Simulation summary

Q: What does LDA give for tin bismuth telluride (SnBi₄Te₇) [#164] (remark: doubtful: the gap is so narrow that the bands may be inverted)?
A: The electron band mass is 0.10 m_e.

Q: What does PBE give for NaCuSe [P4/nmm] (+2.4% biaxial strain in the (110) plane)?
A: The energy relative to the unstrained structure is 3.313 meV atom⁻¹ and the average in-plane normal stress (+ tensile, − compressive) is 1.144 GPa.

Task: estimate the SevenNet-l3i5 (machine-learned potential) result for CuPt-ordered In₂PAs.
Answer: cell volume per atom 28.0 Å³/atom

Q: What does PET-OMAD-S+D3(BJ) (machine-learned potential) give for ZrSi₃O₈ [#115] (+3% biaxial strain in the (001) plane)?
A: The energy relative to the unstrained structure is 10.12 meV atom⁻¹ and the average in-plane normal stress (+ tensile, − compressive) is 2.723 GPa.

Task: estimate the LDA result for TaGe₂Sb [#156] (on the lattice of VGe2Sb).
Answer: computed electronic band gap 0.00 eV

Task: estimate the PBE result for ZrSi₂O₆ [#5].
Answer: D_calc 2.746 g/cc, ⟨d_NN⟩ 1.669 Å, unit-cell edge length a 9.981 Å, b 5.003 Å, unit-cell parameter c 5.898 Å and ∠(a, c) of the conventional cell 91.87 degrees

Task: estimate the TPSS result for MoTaTe4 [P-6m2].
Answer: density of states within about 0.2 eV of the Fermi energy 0.541 states/eV per atom

Q: What does HSE06@PBE give for indium gallium phosphide (InGa₂P₃) [#156] (+1% biaxial strain in the (0001) plane)?
A: The computed direct band gap is 1.742 eV.

Task: estimate the HSE06@PBE result for Se₂S [#5].
Answer: computed direct band gap 1.703 eV

Task: estimate the PET-OMat-S (machine-learned potential) result for calcium hafnium tin chloride (Ca₂Hf₂SnCl₅) [#71].
Answer: cell volume per atom 24.4 Å³/atom

In the lab, unstrained ZnS (wurtzite 10H, P63mc) shows a = 3.824, c = 31.2 Å. In the lab, unstrained ZnS (α, hexagonal, P63mc) shows a density of 3.98 g/cm³.
Q: What does PBE give for 10H-ZnS [P63mc] (-2.4% uniaxial strain along [0001])?
A: The unit-cell edge length a is 3.871 Å, the unit-cell parameter c is 30.69 Å, the D_calc is 4.063 g/cc, the ⟨d_NN⟩ is 2.335 Å, the minimum first-shell distance around Zn is 2.333 Å and the longest Zn bond length in the first coordination shell is 2.354 Å.

Q: What does r2SCAN give for CaF2-type cobalt disilicide (-3% uniaxial strain along [110])?
A: The density of states within about 0.2 eV of the Fermi energy is 0.316 states/eV per atom and the mean magnitude of the group velocity on the Fermi surface is 7.842 10⁵ m/s.

Task: estimate the GW (G0W0 from PBE) result for Pb2HfTiO6 [P4mm].
Answer: computed direct band gap 3.259 eV

Q: What does EAM (force field) give for CoAl₃ intermetallic [#123]?
A: The second-order elastic constant C44 is 47.01 GPa and the ν (Hill average) is 0.310.

Task: estimate the r2SCAN result for HfZrO4 [Pc] (at 16 GPa) (remark: doubtful).
Answer: electron band mass 0.94 m_e

Q: What does PBE+D3(BJ) give for NbSe₂ (niobium(IV) selenide) [#164] (on the lattice of NbS2) (remark: without LO-TO splitting)?
A: The top zone-centre optical mode is 332 cm-1.

Measurements on SrFeO2 (P4/mmm) find an ordered moment of 3.6 μB (for Fe, 10 K, neutron powder diffraction).
Q: What does r2SCAN give for strontium iron oxide (SrFeO₂) [#123]?
A: The density of states within about 0.2 eV of the Fermi energy is 0.303 states/eV per atom, the mean magnitude of the group velocity on the Fermi surface is 3.718 10⁵ m/s, the spin polarization near the Fermi level is -62.97 % and the maximum site-projected spin moment is 3.228 μB.

Measurements on MnCo2Ge (Fm-3m) find a saturation moment per atom of 1.28 μB (L21, spontaneous magnetisation at 4.2 or 5 K).
Q: What does PW91 give for full-Heusler MnCo₂Ge?
A: The magnetic moment per atom is 1.25 μ_B/atom.

Q: What does r2SCAN give for magnesium zinc oxide (MgZn₃O₄) [#156] (-0.8% biaxial strain in the (0001) plane)?
A: The strain perpendicular to the (0001) plane is 0.818 %.

Experimentally, C (diamond) has a bulk modulus of 443 GPa (isothermal).
Q: What does rev-vdW-DF2 give for rhombohedral graphite (carbon) (started as R-3m (form 1))?
A: The incompressibility is 160 GPa.

Task: estimate the PBE result for Hg₅Zn₃S₇Se [#156] (-1.5% biaxial strain in the (11-20) plane).
Answer: unit-cell edge length a 4.069 Å, unit-cell parameter c 26.86 Å, D_calc 6.376 g/cc, ⟨d_NN⟩ 2.470 Å, minimum first-shell distance around S 2.337 Å and longest S bond length in the first coordination shell 2.567 Å

Task: estimate the rev-vdW-DF2 result for Sc2Ge2Te5 [P-3m1] (+6.75% shear strain between [1-100] and [0001]).
Answer: computed electronic band gap 0.61 eV

Task: estimate the PBE result for tantalum niobium oxide (Ta₃NbO₁₀) [#38] (-1.2% biaxial strain in the (001) plane).
Answer: electron band mass 0.97 m_e

Q: What does PBEsol give for Ru₄GeSi [#187]?
A: The cell volume per atom is 13.4 Å³/atom.

Q: What does CHGNet 0.3.0 (machine-learned potential) give for rubidium copper manganese sulfide (RbCuMnS₂) [#119] (-3% biaxial strain in the (001) plane)?
A: The energy relative to the unstrained structure is 3.222 meV atom⁻¹ and the average in-plane normal stress (+ tensile, − compressive) is -0.762 GPa.

Task: estimate the PBE result for Mn₂FePtCu₄ intermetallic [#25] (remark: doubtful: it includes the strain energy of another functional's geometry).
Answer: heat of formation 0.01 eV per atom

Task: estimate the LAK result for a 2D sheet of SnS₂ (tin(IV) sulfide).
Answer: ionization energy 7.36 eV

Measurements on Si (Fd-3m) find a bulk modulus of 99 GPa (experimental reference value).
Task: estimate the vdW-DF-cx result for 2H-elemental silicon.
Answer: incompressibility 89 GPa

Q: What does PBEsol+SOC give for Si2CGe [P-4m2]?
A: The density of states within about 0.2 eV of the Fermi energy is 0.221 states/eV per atom and the mean magnitude of the group velocity on the Fermi surface is 5.214 10⁵ m/s.

Q: What does r2SCAN give for aluminum gallium phosphide (AlGa₂P₃) [#156] (on the lattice of AlGa2As3)?
A: The incompressibility is 52 GPa.

Q: What does PBEsol give for Cu₇Zn intermetallic [#10] (-3% uniaxial strain along [100])?
A: The density of states within about 0.2 eV of the Fermi energy is 0.321 states/eV per atom and the uniaxial stress (tension positive) is -4.049 GPa.

Q: What does r2SCAN0 give for sodium lanthanum tin oxide (NaLaSn₂O₆) [#225] (at 5 GPa)?
A: The computed direct band gap is 5.164 eV.